First-principles data

Crystal; Symmetry; System; expt.; Functional; Calculated direct band gap [eV]
InGa2N3; P3m1; -; -; HSE06@PBE; 1.694
MgZnSe2; Cm, no. 8; -0.8% equibiaxial strain in (100); -; HSE06@PBE; 2.983
wurtzite AlP; P63mc, no. 186; +3% [1-100] uniaxial strain; unstrained AlP (cubic, F-43m): smallest direct gap = 3.6 eV (4.2 K, at Γ point); GW (G₀W₀@PBE); 2.908
Sn2GeSiO8; P2/m, no. 10; +4.5% equibiaxial strain in (001); -; GW (G₀W₀@PBEsol); 2.476
Al4P2AsSb; Pmm2, no. 25; +3% strain along [001], no Poisson relaxation; -; LDA; 0.643
YIn2Ga9N12; P1, no. 1; +3% equibiaxial strain in (010); -; PBE; 0.854
BaSrZr2O6; Amm2, no. 38; +1% [001] uniaxial strain; -; HSE06@PBE; 5.430
ZnAl2GeO6; I4/m, no. 87; -; -; PBEsol; 1.018
HfSnO4; Cmmm, no. 65; -2.4% [001] uniaxial strain; -; PBEsol; 2.381
FeB2; Pnma, no. 62; -2% equibiaxial strain in (010); -; LDA; 0.582
Cs2Pt3S2Se2; Fmm2, no. 42; +3% [100] uniaxial strain; -; HSE06@PBE; 2.506
MgZnGe2O6; R3, no. 146; -0.8% [11-20] uniaxial strain; -; HSE06@PBE; 4.957
luzonite-type Ga3InN4; -; -; In0.25Ga0.75N (alloy, wurtzite, P63mc): band gap = 2.71 eV (film, spectroscopic ellipsometry); LDA; 1.120
HfZrO4; P-4m2, no. 115; -1.5% equibiaxial strain in (001); -; HSE06@PBE; 6.466
beta-cristobalite SiO2; Fd-3m, no. 227; +2.4% [001] uniaxial strain; unstrained SiO2 (P42/mnm): optical gap = 8.75 eV (single crystal, 290 K, optical absorption threshold); B3LYP; 7.287
KScSn2O6; Amm2, no. 38; cell parameters taken from KScTi2O6; -; mBJ; 4.902